YNiZnSi2 (I-4m2) was studied in MACE-MPA-0 (machine-learned potential), where its heat of formation equals -0.7 eV per atom.

WPtCu (No. 187) was studied in HSE06, where its heat of formation equals 0.0 eV per atom.

Within r2SCAN+SOC, BaSr2Pb3S6 (No. 12) is found to have a heat of formation of -1.5 eV per atom.

CsLiO2Cl (Cm) was studied in HSE06, where its heat of formation equals -1.1 eV per atom.

Within PET-MAD-S 1.6 (machine-learned potential), BaRaCaWO6 (No. 216) is found to have a bulk modulus B_0 of 106 GPa.

Sc2CS (No. 194) was studied in PBEsol (remark: doubtful), where its phonon-limited basal-plane resistivity at room temperature equals 53.23 μΩ cm, its c-axis electron-phonon resistivity at room temperature equals 104.1 μΩ cm, its dimensionless electron–phonon coupling λ_el-ph equals 0.149 and its electronic mean free path ℓ at room temperature equals 14.80 nm.

Within r2SCAN, Ba2Ca4Se5S (No. 5) is found to have an average volume per atom of 29 Å^3/atom.

Within PBEsol, wolframite-type InTaO4 (applied [100]–[010] shear of +4.5%) (remark: without LO-TO splitting) is found to have a highest phonon wavenumber at q = 0 (without LO–TO splitting) of 805 cm^-1. Measurements on unstrained InTaO4 (P2/c) find a highest zone-centre phonon of 829 cm⁻¹ (powder, Raman scattering).

Within vdW-DF-cx, zinc-blende InP (F-43m) is found to have an average volume per atom of 26 Å^3/atom. In experiments on it, the volume is 25.27 Å³/atom (diffraction).

Within LDA+SOC, MgYPdAg (No. 216) is found to have an average DOS within approximately ±0.2 eV of the Fermi level of 0.636 states/eV per atom and an average electron speed at the Fermi level of 5.835 10⁵ m/s.

Within PET-OMAD-S (machine-learned potential), Ga5NP4 (I-4) is found to have an average volume per atom of 18 Å^3/atom.

RhRu (No. 221) was studied in optB88-vdW, where its heat of formation equals 0.5 eV per atom.

Ba3OTe2 (P-3m1) was studied in WC, where its average electron effective mass equals 0.40 m₀.

Within HSE06, LaScInN3 (No. 44) (using the YScInN3 cell parameters) is found to have a computed band gap of 1.7 eV.

MgCdCo2O4 (R3m) was studied in r2SCAN+rVV10 (remark: not the ground state; doubtful: it includes the strain energy of another functional's geometry), where its heat of formation equals -1.5 eV per atom.

NaHS (P21/m) was studied in HSE06+BSE, where its ground-state direct-exciton binding energy equals 0.650 eV, its excitation energy of the lowest-lying bright excitonic state equals 3.717 eV and its BSE refractive index at 589 nm equals 2.072.

Ba2PbGeO6 (No. 4) was studied in DD-PBE0, where its computed E_g (direct) equals 4.291 eV.

Nb2W3Mo4 (No. 164) (-0.5% (0001) biaxial strain) was studied in PBEsol, where its average volume per atom equals 16 Å^3/atom.

NaAgCdGeSe4 (I-4) (+1% uniaxial strain along [100]) was studied in PET-MAD-S 1.6 (machine-learned potential) (remark: without LO-TO splitting), where its highest phonon wavenumber at q = 0 (without LO–TO splitting) equals 265 cm^-1.

Pb3Ge2S3Se2 (No. 160) was studied in r2SCAN, where its average electron effective mass equals 0.23 m₀.

Within MACE-MPA-0 (machine-learned potential), Be2Zn4S5Se (P3m1) is found to have a frequency of the lowest Γ-point optical mode (negative values denote imaginary frequencies) of 42.24 cm^-1.

MoW2N6 (No. 21) was studied in r2SCAN (remark: doubtful: two programs disagree under PBEsol), where its direction-averaged hole mass m_h (harmonic mean) equals 0.747 m₀.

Within r2SCAN, YScInN3 (No. 107) (+1.6% (001) biaxial strain) is found to have a lattice parameter along the a axis of 3.387 Å, a lattice parameter c of 13.89 Å, a ρ of 6.059 g/cm^3, a mean nearest-neighbor separation of 2.253 Å, a largest Sc–ligand distance in the first coordination shell of 2.395 Å and an out-of-plane strain normal to (001) of -1.236 %.

Sr2CuZn (No. 160) was studied in r2SCAN, where its heat of formation equals -0.2 eV per atom.